{"formula": "Sn2TaNbO7", "sg": "No. 8", "case": "uniaxially strained by +2% along [001]", "xc": "DFT (PBEsol)", "computed direct gap Eg,dir [eV]": 1.743}
{"formula": "VPdNi", "sg": "No. 187", "xc": "hybrid DFT (HSE06)", "wavenumber of the lowest-lying optical phonon at the Brillouin zone centre (negative if imaginary) [cm⁻¹]": -41.51}
{"formula": "thorium nitride bromide (ThNBr)", "sg": "No. 129", "case": "under biaxial strain of -1% in the (001) plane", "xc": "DFT (PBEsol)", "remark": "doubtful: it relaxed to a cell whose proportions differ from the given one's by over 8%", "wavenumber of the lowest-lying optical phonon at the Brillouin zone centre (negative if imaginary) [cm⁻¹]": 79.87}
{"formula": "stannite Cu2ZnGeSe4", "sg": "I-42m", "case": "+2% biaxial strain in the (001) plane", "xc": "DFT (PBEsol)", "remark": "without LO-TO splitting", "highest-frequency Γ mode without LO–TO splitting [cm⁻¹]": 252}
{"formula": "InAgZn", "sg": "P-6m2", "xc": "PET-MAD-S 1.6 (machine-learned potential)", "formation energy from the elements [eV atom⁻¹]": 0.08}
{"formula": "CsKPdBr4", "sg": "No. 119", "xc": "hybrid DFT (HSE06)", "volume [A^3/atom]": 40.5}
{"formula": "YNi3Mn2", "sg": "No. 191", "xc": "hybrid DFT (HSE06)", "computed band-gap energy [eV]": 0.00}
{"formula": "NiSn", "sg": "P63/mmc", "xc": "MACE-MPA-0 (machine-learned potential)", "remark": "without LO-TO splitting", "highest-frequency Γ mode without LO–TO splitting [cm⁻¹]": 233}
{"formula": "Cs2Rb2BeAsP", "sg": "No. 160", "xc": "BEEF-vdW", "bulk modulus B0 [GPa]": 13}
{"formula": "Sn2MgO2Cl2", "sg": "C2/m", "xc": "DFT (r2SCAN)", "remark": "doubtful: it includes the strain energy of another functional's geometry", "formation energy from the elements [eV atom⁻¹]": -1.75}
{"formula": "Ga3AlBP5", "sg": "No. 160", "case": "uniaxially strained by -0.75% along [11-20]", "xc": "hybrid DFT (HSE06)", "remark": "without LO-TO splitting", "highest-frequency Γ mode without LO–TO splitting [cm⁻¹]": 727}
{"formula": "Zr6BSi2", "sg": "No. 189", "xc": "MACE-MPA-0 (machine-learned potential)", "stiffness matrix element C44 [GPa]": 95.38, "isotropic Poisson ratio (VRH)": 0.248, "polycrystalline longitudinal elastic wave velocity vl [km s⁻¹]": 6.070, "polycrystalline transverse sound velocity [km s⁻¹]": 3.515, "ΘD (elastic) [K]": 439.9}
{"formula": "KNaCdTe2", "sg": "No. 119", "xc": "hybrid DFT (HSE06)", "computed direct gap Eg,dir [eV]": 1.753}
{"formula": "TiW2C2", "sg": "No. 71", "case": "in the TiV2C2 lattice", "xc": "hybrid DFT (HSE06)", "near-Fermi-level density of states (DOS, window half-width ≈ 0.2 eV) [states/eV per atom]": 0.392}
{"formula": "CdZnSi2SbP3", "sg": "P1", "xc": "hybrid DFT (HSE06)", "volume [A^3/atom]": 22.1}
{"formula": "beta-gallia", "case": "uniaxially strained by -2% along [010]", "xc": "DFT (PBEsol)", "wavenumber of the lowest-lying optical phonon at the Brillouin zone centre (negative if imaginary) [cm⁻¹]": 104.8, "orientation-averaged phonon thermal conductivity at room temperature [W/(m K)]": 18.89, "mean phonon thermal conductivity κph at room temperature, excluding phonon-isotope scattering [W/(m K)]": 19.09, "measured": "unstrained Ga2O3 (β, C2/m): thermal conductivity = 21 W/(m K)"}
{"formula": "1T-vanadium disulfide", "case": "uniaxially strained by +2.4% along [11-20]", "xc": "DFT-LDA", "magnetic moment per atom [μ_B/atom]": 0.00}
{"formula": "NaIrTe2", "sg": "No. 160", "xc": "DFT-LDA", "computed direct gap Eg,dir [eV]": 0.587}
{"formula": "Ta2WMoC4", "sg": "Pmm2", "case": "on the lattice of Ta2WMoN4", "xc": "DFT-LDA", "near-Fermi-level density of states (DOS, window half-width ≈ 0.2 eV) [states/eV per atom]": 0.532}
{"formula": "InGa5Sb3As3", "sg": "P3m1", "xc": "PET-MAD-S 1.6 (machine-learned potential)", "stiffness matrix element C44 [GPa]": 26.50, "isotropic Poisson ratio (VRH)": 0.255, "estimated Vickers hardness (empirical correlation) [GPa]": 4.842, "polycrystalline longitudinal elastic wave velocity vl [km s⁻¹]": 4.232, "polycrystalline transverse sound velocity [km s⁻¹]": 2.428, "ΘD (elastic) [K]": 268.3}
{"formula": "K2GeH6", "sg": "P-3m1", "case": "on the lattice of K2SiH6", "xc": "DFT (PBEsol)", "remark": "doubtful", "relative permittivity εr (electronic contribution, averaged over directions)": 3.950, "direction-averaged n(0)": 1.988}
{"formula": "Ba2AuIn3", "sg": "No. 8", "case": "under biaxial strain of +3% in the (001) plane", "xc": "DFT-LDA", "near-Fermi-level density of states (DOS, window half-width ≈ 0.2 eV) [states/eV per atom]": 0.711}
{"formula": "Mn5Ga", "sg": "No. 65", "xc": "PET-OMat-S (machine-learned potential)", "formation energy from the elements [eV atom⁻¹]": -0.05}
{"formula": "Cd2HfO4", "sg": "No. 12", "xc": "DFT (PBEsol)", "static dielectric constant": 21.8}
{"formula": "FeSi", "sg": "Pm-3m", "xc": "DFT (r2SCAN)", "bulk modulus B0 [GPa]": 270, "measured": "bulk modulus = 225 GPa (powder, experimental equation of state to 67 GPa)"}
{"formula": "AlZn3GaSe6", "sg": "No. 160", "xc": "PET-OMAD-S+D3(BJ) (machine-learned potential)", "VRH shear modulus G [GPa]": 23.92, "Young's modulus E in the Hill approximation [GPa]": 63.67, "stiffness matrix element C11 [GPa]": 102.7, "stiffness matrix element C12 [GPa]": 47.95, "stiffness matrix element C13 [GPa]": 38.89, "stiffness matrix element C33 [GPa]": 107.6}
{"formula": "LaSc2In", "sg": "No. 123", "case": "in the LaY2In lattice", "xc": "DFT (PBEsol)", "wavenumber of the lowest-lying optical phonon at the Brillouin zone centre (negative if imaginary) [cm⁻¹]": 72.77}
{"formula": "InHf4N4", "sg": "No. 87", "xc": "PET-OMat-S (machine-learned potential)", "stiffness matrix element C11 [GPa]": 71.53, "stiffness matrix element C12 [GPa]": 302.6, "stiffness matrix element C13 [GPa]": 81.07, "stiffness matrix element C33 [GPa]": 489.8, "stiffness matrix element C44 [GPa]": 73.59}
{"formula": "In3GaAlP5", "sg": "No. 8", "xc": "DFT (r2SCAN)", "wavenumber of the lowest-lying optical phonon at the Brillouin zone centre (negative if imaginary) [cm⁻¹]": 62.02}
{"formula": "Ba2Ca2O2SeTe", "sg": "P3m1", "xc": "SOGGA", "relative permittivity εr (electronic contribution, averaged over directions)": 4.524, "direction-averaged n(0)": 2.127, "ne − no": -0.030}
{"formula": "bismuth copper oxytelluride (BiCuOTe)", "sg": "No. 129", "xc": "WC", "near-Fermi-level density of states (DOS, window half-width ≈ 0.2 eV) [states/eV per atom]": 0.118}
{"formula": "trigonal cesium bismuth bromide", "case": "under biaxial strain of -3% in the (0001) plane", "xc": "DD-r2SCANH", "computed direct gap Eg,dir [eV]": 4.373, "measured": "Cs3Bi2Br9 (P-3m1): band gap = 2.56 eV (undoped)"}